Computed values

Crystal, Symmetry, System, Method, Remark, Result, observed
TaN, P-6m2, "(11-20) surface, 8.7 Å film", DFT (r2SCAN), -, work function 4.58 eV, "TaN (phase not stated): work function 4.3 eV (film, approximate, gate metal)"
BeSiP2, No. 160, "(11-20) surface, 7.2 Å thick layer", PBE+D3, -, electron affinity 4.81 eV, -
Pd2CaAs2, No. 139, "(100) surface, 6.5 Å thick layer", revPBE, -, calculated band gap 0.00 eV, "bulk Pd2CaAs2 (I4/mmm): band gap 0 eV (a metal, no gap)"
Zn3STe2, No. 119, -, DFT-PBE, -, hole mass (harmonic mean over directions) 0.213 m_e; shear modulus (Hill average) 25.04 GPa; Young's modulus (Hill average) 64.53 GPa; elastic constant C11 91.65 GPa; elastic constant C12 22.72 GPa, -
Ta2LiRbO6, No. 25, -, DFT-PBE, -, calculated widest gap near the Fermi level 2.239 eV; calculated gap between filled and empty levels 2.239 eV, -
SnTiSr2O6, No. 87, "neutral titanium-on-strontium antisite (TiSr), 30-atom supercell, referenced to the pure elements", MACE-MPA-0 (machine-learned potential), -, defect formation energy 2.09 eV, -
Al2InBP4, No. 156, "neutral aluminum vacancy (VAl) (site 2 of 2), 32-atom supercell, referenced to the pure elements", DFT (r2SCAN), -, defect formation energy 4.25 eV, -
GeSb2Se2Te2, No. 160, "sheet, 2-layer-thick film", DFT-PBE, doubtful, ionization energy 5.57 eV, -
cubic barium chloride, -, "(110) surface, 10.3 Å thick layer", HSEsol, -, calculated smallest direct gap 5.971 eV, -
ordered Ni2Ge0.5Si0.5, No. 31, "(100) surface, 7.5 Å thick layer", DFT-PBEsol, -, work function 5.00 eV, -
MoW3Te4Se4, No. 6, -, PBE+D3(BJ), -, energy of formation -0.31 eV/atom, -
HgCsSbS3, No. 36, -, HSE06@PBE, -, calculated band gap 1.98 eV, -